With r2SCAN+rVV10, we obtain for Ge6SSeTe4 (space group P3m1) (-1% biaxial strain in the (0001) plane) an energy relative to the unstrained cell of 1.595 meV/atom and a mean in-plane stress, positive in tension of -1.014 GPa.
Calculations on AgHfZr (space group P4/nmm) with WC yield a density of states within about 0.2 eV of the Fermi level of 1.005 states/eV per atom.
Calculations on SrIn2F4 (space group I4/mmm) with DFT-LDA yield a hole mass (harmonic mean over directions) of 0.937 m_e, a shear modulus (Hill average) of 22.21 GPa, a Young's modulus (Hill average) of 56.24 GPa, an elastic constant C11 of 72.28 GPa and an elastic constant C12 of 39.85 GPa.
With HISS, we obtain for MnPt5 (space group Cmmm) (-1% biaxial strain in the (010) plane) a net moment of 1.07 μB per atom.
With vdW-DF-C09, we obtain for SnZrHfSe6 (space group P312) (-1.5% biaxial strain parallel to (0001)) (remark: without LO-TO splitting) a top optical phonon of 241 cm⁻¹.
With MACE-MPA-0 (machine-learned potential), we obtain for Hf3Si4C7 (space group R3m) a volume of 12.9 Å³ per atom.
Calculations on PtHfSi (space group P63mc) with DFT (PBEsol) yield a volume of 16.5 Å³ per atom. When PtHfSi (Pnma) is measured, the volume is 15.91 Å³/atom (diffraction).
With DFT (PBEsol), we obtain for In3AsS2 (space group C2/m) a calculated band gap of 0.00 eV.
With PET-OMat-S (machine-learned potential), we obtain for WCd2MgO6 (space group R3) (in the MgZn2WO6 lattice) (remark: without LO-TO splitting) a top optical phonon of 845 cm⁻¹.
Calculations on NbRbF3 (space group Pm-3m) (in the RbVF3 lattice) with DFT (PBEsol) (remark: doubtful: a missing or small moment may come from starting with too little spin, or none) yield a density of states within about 0.4 eV of the Fermi level of 0.801 states/eV per atom.
Calculations on B4N2PAs (space group P3m1) with DFT (PBEsol) yield a density of states within about 0.2 eV of the Fermi level of 0.037 states/eV per atom, a shear modulus (Hill average) of 151.9 GPa, a Young's modulus (Hill average) of 364.8 GPa, an elastic constant C11 of 358.4 GPa, an elastic constant C12 of 109.1 GPa and an elastic constant C13 of 77.71 GPa.
With DFT-LDA, we obtain for KCsPH (space group P3m1) (remark: doubtful: it relaxed to a cell whose proportions differ from the given one's by over 8%) a mean electron mass of 0.32 electron masses.